La2AlSi (Pmc21) | PBEsol | volume: 26 Å³ per atom
Pb₃STe₂ (C2/m) | HISS | volume: 31 Å³ per atom
NaTl₂CrCl₆ (P-3m1) | HSE06 | volume: 30 Å³ per atom
Ni₂In₃Sn (Pn-3m) | SevenNet-l3i5 (machine-learned potential) | volume: 20 Å³ per atom
ZrCoBi (F-43m) | MACE-MPA-0 (machine-learned potential) | volume: 20 Å³ per atom
Pt₂Ni₃ (Pm) | MACE-MPA-0 (machine-learned potential) | volume: 13 Å³ per atom
CuInSe₂ (P-4m2) | PET-MAD-S 1.6 (machine-learned potential) | volume: 25 Å³ per atom [expt.: CuInSe2 (I-42d): volume = 24.29 Å³/atom (diffraction)]
Mg₂InAsN₄ (Pmn2₁) | vdW-DF-cx | volume: 13 Å³ per atom
Al4N2PSb (Cm) | PBEsol (remark: doubtful: the cells may differ in a second way, such as a distortion that only some of them made, so their differences needn't come from the stated change) | volume: 16 Å³ per atom
IrPt₂S₆ (C2/m) | rVV10 | volume: 20 Å³ per atom
TiPt₅P (P4/mmm) | mBEEF | volume: 15 Å³ per atom
AgIn4 (I4/m) | r²SCAN | volume: 24 Å³ per atom
Ta₁₂FeOsRu₂ (Cm) | r²SCAN | volume: 17 Å³ per atom
body-centered cubic W | SevenNet-0 (machine-learned potential) | volume: 16 Å³ per atom [expt.: volume = 15.85 Å³/atom (diffraction)]
V₂FeCoPtNi₃ (Imm2) | PBEsol | volume: 12 Å³ per atom
Ag₂IrCu₂₁ (P2/m) | PBEsol | volume: 12 Å³ per atom
Zr₂Nb₂C₃ (R-3m) | MACE-MPA-0 (machine-learned potential) | volume: 14 Å³ per atom
MnAgIn₂SeS₃ (Cm) | MACE-MPA-0 (machine-learned potential) | volume: 26 Å³ per atom
Hf₄O (Fdd2) | r²SCAN | volume: 18 Å³ per atom
Mn2FeGeN (I4/mcm) | r²SCAN (remark: doubtful: a missing or small moment may come from starting with too little spin, or none) | volume: 10 Å³ per atom
La2PtSn2 (C2/m) | PBEsol | volume: 26 Å³ per atom
MnFe₂CoNi₆ (P2₁/m) | PBEsol | volume: 11 Å³ per atom
Hf₃MoS₄Te₂Se₂ (Cm) | r²SCAN | volume: 25 Å³ per atom
Cs₂Rb₃CuSb₂ (R3m) | r²SCAN | volume: 42 Å³ per atom
LiO (P4₂/mnm) | r²SCAN | volume: 10 Å³ per atom [expt.: LiO (P63/mmc): volume = 8.37 Å³/atom (diffraction)]
Mg2Ge2PSb3 (C2) | r²SCAN | volume: 29 Å³ per atom
MgCd₂SSe₂ (Imm2) | PBEsol | volume: 26 Å³ per atom
Mo₃PdSe₈ (R-3) | HSE06 | volume: 20 Å³ per atom
In₂Sb₄Se₄Te₅ (Cm) | r2SCAN+D3(BJ)-ATM | volume: 30 Å³ per atom
TiV₂N (P4/nmm) | r²SCAN | volume: 12 Å³ per atom
Cr₈Co (I4/mmm) | SevenNet-l3i5 (machine-learned potential) | volume: 12 Å³ per atom
Ba₂Sr₂P₂O (I4/mmm) | SevenNet-l3i5 (machine-learned potential) | volume: 29 Å³ per atom